SevenNet-l3i5+D3(BJ) (machine-learned potential) predicts that rhombohedral ZnSiN$_2$ [R3m] (remark: without LO-TO splitting) has a highest Γ-point phonon frequency of 1046 cm⁻¹. PBEsol gives cubic ZnIn2S4 [Fd-3m] (remark: without LO-TO splitting) a highest Γ-point phonon frequency of 350 cm⁻¹. PBEsol gives cubic zinc copper germanide (ZnCu$_2$Ge) [Fm$\bar{3}$m] (remark: without LO-TO splitting) a highest Γ-point phonon frequency of 164 cm⁻¹. WC predicts that trigonal lead mercury telluride (Pb$_2$HgTe$_3$) [P$\bar{3}$m1] (remark: without LO-TO splitting) has a highest Γ-point phonon frequency of 118 cm⁻¹. PBEsol predicts that rhombohedral Al$_4$P$_3$N [R3m] (remark: without LO-TO splitting) has a highest Γ-point phonon frequency of 680 cm⁻¹. PET-OMAD-S (machine-learned potential) predicts that Pb2NH [R-3m] (remark: without LO-TO splitting) has a highest Γ-point phonon frequency of 358 cm⁻¹. PET-MAD-S 1.6+D3(BJ) (machine-learned potential) gives 2H-SiC [P6$_3$mc] (at a pressure of 1.5 GPa) (remark: without LO-TO splitting) a highest Γ-point phonon frequency of 841 cm⁻¹. Measurements on SiC (3C (zinc blende), F-43m) at ambient pressure find a highest zone-centre phonon of 797.5 cm⁻¹ (292 K, FTIR reflectance). PBEsol gives rock-salt PbTe [Fm-3m] (remark: without LO-TO splitting) a highest Γ-point phonon frequency of 44 cm⁻¹. As measured, it has a highest zone-centre phonon of 31.7 cm⁻¹ (a transverse optical mode, at 300 K). PBEsol predicts that L21 NbRu$_2$Al (remark: without LO-TO splitting) has a highest Γ-point phonon frequency of 308 cm⁻¹. PBEsol gives tetragonal zirconium tantalum carbide (Zr$_2$TaC$_3$) [I4/mmm] (remark: without LO-TO splitting) a highest Γ-point phonon frequency of 650 cm⁻¹. PET-OMAD-S (machine-learned potential) gives AlB2-type TaB2 [P6/mmm] (remark: without LO-TO splitting) a highest Γ-point phonon frequency of 777 cm⁻¹. PBEsol gives Ba2CuO2Cl [R-3m] (+1.5% uniaxial strain along [0001]) (remark: without LO-TO splitting) a highest Γ-point phonon frequency of 641 cm⁻¹. PBEsol predicts that wurtzite ZnO [P6$_3$mc] (at a pressure of 8 GPa) (remark: without LO-TO splitting) has a highest Γ-point phonon frequency of 569 cm⁻¹. As measured, ZnO (P63mc) at ambient pressure has a highest zone-centre phonon of 551.7 cm⁻¹ (single crystal, 10 K, inelastic neutron scattering). PBEsol predicts that cubic Ba-Hg compound BaHg [Pm$\bar{3}$m] (remark: without LO-TO splitting) has a highest Γ-point phonon frequency of 75 cm⁻¹. PET-OMAD-S (machine-learned potential) gives BeTiSi [P63/mmc] (remark: without LO-TO splitting) a highest Γ-point phonon frequency of 688 cm⁻¹. LDA predicts that tetragonal ordered Ga$_{0.5}$Al$_{0.5}$N [P4/mmm] (uniaxial strain ε = -3% along [001]) (remark: without LO-TO splitting) has a highest Γ-point phonon frequency of 758 cm⁻¹. PBEsol predicts that trigonal indium aluminum nitride (In$_2$AlN$_3$) [P$\bar{3}$m1] (remark: without LO-TO splitting) has a highest Γ-point phonon frequency of 604 cm⁻¹. PBEsol predicts that MgZnTe2 [R3m] (remark: without LO-TO splitting) has a highest Γ-point phonon frequency of 265 cm⁻¹. EAM (force field) gives purple plague (AuAl$_2$) (ε$_{biax}$ = +0.8% in the (110) plane) (remark: without LO-TO splitting) a highest Γ-point phonon frequency of 223 cm⁻¹. PET-OMAD-S (machine-learned potential) gives chalcopyrite CuInSe2 [I-42d] (remark: without LO-TO splitting) a highest Γ-point phonon frequency of 208 cm⁻¹. In the lab, it shows a highest zone-centre phonon of 212 cm⁻¹ (unpolarised far-infrared reflectivity). PBEsol predicts that tetragonal Ti-Cu-Al compound TiCuAl [I4mm] (remark: without LO-TO splitting) has a highest Γ-point phonon frequency of 305 cm⁻¹. PBEsol predicts that rock-salt ZrN [Fm-3m] (-2% biaxial strain in the (001) plane) (remark: without LO-TO splitting) has a highest Γ-point phonon frequency of 558 cm⁻¹. PET-OMAD-S (machine-learned potential) predicts that rhombohedral MoSiC$_2$ [R3m] (remark: without LO-TO splitting) has a highest Γ-point phonon frequency of 779 cm⁻¹. PBEsol gives rutile ZnF$_2$ (remark: without LO-TO splitting) a highest Γ-point phonon frequency of 508 cm⁻¹. As measured, it has a highest zone-centre phonon of 522 cm⁻¹ (polarized Raman scattering at room temperature). PBEsol predicts that orthorhombic tantalum molybdenum nitride (TaMoN$_2$) [Pmm2] (remark: without LO-TO splitting) has a highest Γ-point phonon frequency of 621 cm⁻¹. PET-OMat-S (machine-learned potential) predicts that hexagonal Sc-Au-Ga compound ScAuGa [P6$_3$mc] (remark: without LO-TO splitting) has a highest Γ-point phonon frequency of 242 cm⁻¹. PBEsol gives half-Heusler NbFeSb (remark: without LO-TO splitting) a highest Γ-point phonon frequency of 271 cm⁻¹. PET-MAD-S 1.6 (machine-learned potential) gives trigonal HfSiC$_2$ [P3m1] (remark: without LO-TO splitting) a highest Γ-point phonon frequency of 825 cm⁻¹. PBEsol gives MgAgSb [F-43m] (at 6 GPa) (remark: without LO-TO splitting) a highest Γ-point phonon frequency of 213 cm⁻¹. PBEsol gives B20 CoSi [P213] (remark: without LO-TO splitting) a highest Γ-point phonon frequency of 441 cm⁻¹. When it is measured, the highest zone-centre phonon is 423.4 cm⁻¹ (B20 cubic, single crystal, 40 K, inelastic neutron scattering). PBEsol gives Cd2STe [P-4m2] (remark: without LO-TO splitting) a highest Γ-point phonon frequency of 235 cm⁻¹. SevenNet-0 (machine-learned potential) gives trigonal hafnium titanium carbide (Hf$_2$TiC$_3$) [P$\bar{3}$m1] (remark: without LO-TO splitting) a highest Γ-point phonon frequency of 645 cm⁻¹.